Pd4Ga (Cmmm) was studied in PET-OMat-S (machine-learned potential), where its shear modulus (Hill average) equals 40.05 GPa, its Young's modulus (Hill average) equals 109.7 GPa, its Poisson's ratio (Hill average) equals 0.369, its longitudinal speed of sound in a polycrystal equals 4.377 km/s, its transverse speed of sound in a polycrystal equals 1.992 km/s and its elastic Debye temperature equals 263.7 K.
YScSi$_{2}$O$_{7}$ (C2, #5) was studied in PET-OMAD-S (machine-learned potential), where its shear modulus (Hill average) equals 60.77 GPa, its Young's modulus (Hill average) equals 160.0 GPa, its highest zone-centre vibration of the computed cell equals 1041 cm⁻¹, its energy of mixing from Y2Si2O7 and Sc2Si2O7 in the C2/m structure equals -0.794 meV/atom, its Poisson's ratio (Hill average) equals 0.316 and its longitudinal speed of sound in a polycrystal equals 7.748 km/s.
Ba$_{2}$YLuO$_{5}$ (P1, #1) was studied in MACE-MPA-0 (machine-learned potential), where its shear modulus (Hill average) equals 40.74 GPa, its Young's modulus (Hill average) equals 106.1 GPa, its highest zone-centre vibration of the computed cell equals 608.6 cm⁻¹, its energy of mixing from Ba2Lu2O5 and Ba2Y2O5 in the Ima2 structure equals -0.519 meV/atom, its Poisson's ratio (Hill average) equals 0.302 and its longitudinal speed of sound in a polycrystal equals 4.852 km/s.
LiYRhAs (F$\bar{4}$3m, #216) was studied in PET-MAD-S 1.6 (machine-learned potential), where its shear modulus (Hill average) equals 20.33 GPa, its Young's modulus (Hill average) equals 57.19 GPa, its elastic constant C11 equals 113.0 GPa, its elastic constant C12 equals 96.97 GPa, its elastic constant C44 equals 37.13 GPa and its Poisson's ratio (Hill average) equals 0.407.
Within MACE-MPA-0 (machine-learned potential), Mn$_{3}$HgTe$_{4}$ (R3m, #160) (remark: not the ground state) is found to have a shear modulus (Hill average) of 13.34 GPa, a Young's modulus (Hill average) of 36.11 GPa, an elastic constant C11 of 64.63 GPa, an elastic constant C12 of 34.05 GPa, an elastic constant C13 of 27.65 GPa and an elastic constant C33 of 61.56 GPa.
Within DFT (PBEsol), NaFeSe3 (R-3) is found to have a shear modulus (Hill average) of 8.21 GPa, a Young's modulus (Hill average) of 22.93 GPa, a largest spin moment on one atom of 1.976 μB, a Poisson's ratio (Hill average) of 0.396, a longitudinal speed of sound in a polycrystal of 3.079 km/s and a transverse speed of sound in a polycrystal of 1.276 km/s.
TiAuZn$_{2}$ (F$\bar{4}$3m, #216) was studied in PET-MAD-S 1.6 (machine-learned potential), where its shear modulus (Hill average) equals 34.67 GPa, its Young's modulus (Hill average) equals 95.57 GPa, its elastic constant C11 equals 151.5 GPa, its elastic constant C12 equals 120.4 GPa, its elastic constant C44 equals 58.79 GPa and its Poisson's ratio (Hill average) equals 0.378.
Within DFT (PBEsol), Cu$_{2}$ZnSnSe$_{2}$S$_{2}$ (P$\bar{4}$2$_{1}$m, #113) (m/n superlattice, m = 2, n = 2) is found to have a shear modulus (Hill average) of 27.64 GPa, a Young's modulus (Hill average) of 73.55 GPa, a Poisson's ratio (Hill average) of 0.330, a longitudinal speed of sound in a polycrystal of 4.547 km/s, a transverse speed of sound in a polycrystal of 2.289 km/s and an elastic Debye temperature of 277.1 K.
Within rigid-ion Morse (force field), Mg$_{2}$TiSnO$_{6}$ (R3, #146) is found to have a shear modulus (Hill average) of 73.77 GPa, a Young's modulus (Hill average) of 191.2 GPa, an elastic constant C11 of 305.0 GPa, an elastic constant C12 of 121.5 GPa, an elastic constant C13 of 82.01 GPa and an elastic constant C33 of 241.3 GPa.
Within MACE-MPA-0+D3(BJ) (machine-learned potential), HfSnPt$_{2}$Se$_{8}$ (P2/m, #10) is found to have a shear modulus (Hill average) of 19.93 GPa, a Young's modulus (Hill average) of 52.38 GPa and a Poisson's ratio (Hill average) of 0.314.
Within PET-OMat-S (machine-learned potential), NbCu (P4/mmm) is found to have a shear modulus (Hill average) of 40.83 GPa, a Young's modulus (Hill average) of 111.5 GPa, an elastic constant C11 of 177.1 GPa, an elastic constant C12 of 130.9 GPa, an elastic constant C13 of 107.2 GPa and an elastic constant C33 of 196.7 GPa.
Zr$_{4}$PdLi (P4/mmm, #123) was studied in PET-OMat-S (machine-learned potential), where its shear modulus (Hill average) equals 33.76 GPa, its Young's modulus (Hill average) equals 86.15 GPa, its elastic constant C11 equals 115.4 GPa, its elastic constant C12 equals 37.74 GPa, its elastic constant C13 equals 52.08 GPa and its elastic constant C33 equals 71.61 GPa.
Within PET-OMAD-S+D3(BJ) (machine-learned potential), Li$_{2}$HfBr$_{6}$ (P$\bar{3}$1m, #162) is found to have a shear modulus (Hill average) of 11.97 GPa, a Young's modulus (Hill average) of 29.47 GPa, an elastic constant C11 of 45.82 GPa, an elastic constant C12 of 9.76 GPa, an elastic constant C13 of 5.76 GPa and an elastic constant C33 of 32.92 GPa.
Within PET-OMat-S (machine-learned potential), Ca4NPTe (Cmcm) is found to have a shear modulus (Hill average) of 33.51 GPa, a Young's modulus (Hill average) of 82.64 GPa, a Poisson's ratio (Hill average) of 0.233, a longitudinal speed of sound in a polycrystal of 5.462 km/s, a transverse speed of sound in a polycrystal of 3.223 km/s and an elastic Debye temperature of 366.2 K.
ordered Ga$_{0.4}$Al$_{0.6}$Sb (Imm2, #44) was studied in PET-OMAD-S (machine-learned potential), where its shear modulus (Hill average) equals 27.98 GPa, its Young's modulus (Hill average) equals 70.26 GPa, its Poisson's ratio (Hill average) equals 0.256, its Vickers hardness (empirical estimate) equals 4.224 GPa, its longitudinal speed of sound in a polycrystal equals 4.229 km/s and its transverse speed of sound in a polycrystal equals 2.423 km/s.
Within DFT (PBEsol), AgCuZnSiSe$_{4}$ (I$\bar{4}$, #82) is found to have a shear modulus (Hill average) of 23.15 GPa, a Young's modulus (Hill average) of 62.32 GPa, an elastic constant C11 of 86.71 GPa, an elastic constant C12 of 56.34 GPa and an elastic constant C13 of 58.20 GPa.
Within MACE-MPA-0 (machine-learned potential), Ti$_{2}$PtAg (P4/mmm, #123) is found to have a shear modulus (Hill average) of 36.30 GPa, a Young's modulus (Hill average) of 100.7 GPa, an elastic constant C11 of 173.3 GPa, an elastic constant C12 of 121.9 GPa, an elastic constant C13 of 143.8 GPa and an elastic constant C33 of 197.5 GPa.
Within DFT (PBEsol), Rb$_{2}$MnCl$_{4}$Br$_{2}$ (I4/mmm, #139) is found to have a shear modulus (Hill average) of 7.37 GPa, a Young's modulus (Hill average) of 18.69 GPa, an elastic constant C11 of 24.79 GPa, an elastic constant C12 of 6.52 GPa, an elastic constant C13 of 9.94 GPa and an elastic constant C33 of 18.82 GPa.
Ti2IrRhSb2 (P-4m2) was studied in DFT (PBEsol), where its shear modulus (Hill average) equals 64.47 GPa, its Young's modulus (Hill average) equals 171.1 GPa, its highest zone-centre vibration of the computed cell equals 280.7 cm⁻¹, its energy of mixing from TiRhSb and TiIrSb in the F-43m structure equals 0.001 meV/atom, its Poisson's ratio (Hill average) equals 0.327 and its longitudinal speed of sound in a polycrystal equals 5.180 km/s.
Within PET-OMat-S (machine-learned potential), Li$_{9}$NSe$_{3}$ (Pm$\bar{3}$m, #221) is found to have a shear modulus (Hill average) of 29.63 GPa, a Young's modulus (Hill average) of 71.27 GPa, an elastic constant C11 of 72.13 GPa, an elastic constant C12 of 23.82 GPa, an elastic constant C44 of 33.97 GPa and a Poisson's ratio (Hill average) of 0.203.
Mg2LiCuV2O8 (Amm2) was studied in DFT (PBEsol), where its shear modulus (Hill average) equals 53.75 GPa, its Young's modulus (Hill average) equals 139.6 GPa, its highest zone-centre vibration of the computed cell equals 880.0 cm⁻¹, its energy of mixing from MgCuVO4 and MgLiVO4 in the Cmcm structure equals 0.665 meV/atom, its Poisson's ratio (Hill average) equals 0.298 and its longitudinal speed of sound in a polycrystal equals 6.983 km/s.
Within DFT (r2SCAN), rutile tin(IV) oxide is found to have a shear modulus (Hill average) of 98.44 GPa, a Young's modulus (Hill average) of 255.0 GPa, a highest zone-centre vibration of the computed cell of 764.9 cm⁻¹, a Poisson's ratio (Hill average) of 0.295, a longitudinal speed of sound in a polycrystal of 7.024 km/s and a transverse speed of sound in a polycrystal of 3.786 km/s. In experiments on it, the shear modulus is 101.8 GPa (rutile), the Young's modulus is 263 GPa (298 K), the Poisson's ratio is 0.291 (polycrystal, 293 K), the longitudinal speed of sound is 6.95 km/s (cassiterite, mean value for mineral) and the transverse speed of sound is 3.809 km/s (single crystal, Voigt-Reuss-Hill average of ultrasonic elastic constants).
W$_{3}$P$_{2}$N (R32, #155) was studied in PET-OMAD-S (machine-learned potential), where its shear modulus (Hill average) equals 104.6 GPa, its Young's modulus (Hill average) equals 278.2 GPa, its highest zone-centre vibration of the computed cell equals 437.7 cm⁻¹, its energy of mixing from WN and WP in the P-6m2 structure equals 175.4 meV/atom, its Poisson's ratio (Hill average) equals 0.330 and its longitudinal speed of sound in a polycrystal equals 5.535 km/s.
CsLiZnSe$_{2}$ (I$\bar{4}$m2, #119) was studied in DFT (LDA), where its shear modulus (Hill average) equals 23.39 GPa, its Young's modulus (Hill average) equals 57.46 GPa, its elastic constant C11 equals 74.60 GPa, its elastic constant C12 equals 15.20 GPa and its elastic constant C13 equals 22.95 GPa.
Within DFT (PBEsol), BaAg$_{2}$TiF$_{8}$ (P2/m, #10) is found to have a shear modulus (Hill average) of 11.14 GPa, a Young's modulus (Hill average) of 30.43 GPa, a Poisson's ratio (Hill average) of 0.365, a longitudinal speed of sound in a polycrystal of 3.281 km/s and a transverse speed of sound in a polycrystal of 1.512 km/s.
CaAu$_{2}$Sn$_{2}$ (P2$_{1}$/m, #11) was studied in PET-OMat-S (machine-learned potential), where its shear modulus (Hill average) equals 13.66 GPa, its Young's modulus (Hill average) equals 38.19 GPa, its Poisson's ratio (Hill average) equals 0.398, its longitudinal speed of sound in a polycrystal equals 3.020 km/s, its transverse speed of sound in a polycrystal equals 1.245 km/s and its elastic Debye temperature equals 142.9 K.
AuSnBi (F-43m) was studied in MACE-MPA-0 (machine-learned potential), where its shear modulus (Hill average) equals 6.09 GPa, its Young's modulus (Hill average) equals 17.63 GPa, its elastic constant C11 equals 77.52 GPa, its elastic constant C12 equals 44.61 GPa, its elastic constant C44 equals 2.66 GPa and its Poisson's ratio (Hill average) equals 0.447.
YIr$_{2}$GeP (I4mm, #107) was studied in PET-OMat-S (machine-learned potential), where its shear modulus (Hill average) equals 72.92 GPa, its Young's modulus (Hill average) equals 189.5 GPa, its elastic constant C11 equals 268.2 GPa, its elastic constant C12 equals 117.9 GPa, its elastic constant C13 equals 98.64 GPa and its elastic constant C33 equals 250.8 GPa.
Within PET-OMat-S (machine-learned potential), Na$_{2}$CuNbS$_{4}$ (I$\bar{4}$2m, #121) is found to have a shear modulus (Hill average) of 6.90 GPa, a Young's modulus (Hill average) of 19.50 GPa, an elastic constant C11 of 49.73 GPa, an elastic constant C12 of 30.61 GPa, an elastic constant C13 of 30.16 GPa and an elastic constant C33 of 58.15 GPa.
Within PET-MAD-S 1.6 (machine-learned potential), InGa$_{4}$As$_{4}$Bi (Imm2, #44) is found to have a shear modulus (Hill average) of 33.17 GPa, a Young's modulus (Hill average) of 83.04 GPa, a Poisson's ratio (Hill average) of 0.252, a longitudinal speed of sound in a polycrystal of 4.136 km/s, a transverse speed of sound in a polycrystal of 2.382 km/s and an elastic Debye temperature of 267.1 K.
Ca$_{4}$O$_{4}$BrCl$_{3}$ (Cm, #8) was studied in MACE-MPA-0+D3(BJ) (machine-learned potential), where its shear modulus (Hill average) equals 14.51 GPa, its Young's modulus (Hill average) equals 36.65 GPa, its highest zone-centre vibration of the computed cell equals 946.1 cm⁻¹, its energy of mixing from CaOCl and CaOBr in the C2/m structure equals 1.698 meV/atom and its Poisson's ratio (Hill average) equals 0.263.
Within PET-OMat-S (machine-learned potential), BaPbTe$_{2}$ (R$\bar{3}$m, #166) is found to have a shear modulus (Hill average) of 17.21 GPa, a Young's modulus (Hill average) of 43.84 GPa, an elastic constant C11 of 53.04 GPa, an elastic constant C12 of 16.97 GPa, an elastic constant C13 of 26.05 GPa and an elastic constant C33 of 46.61 GPa.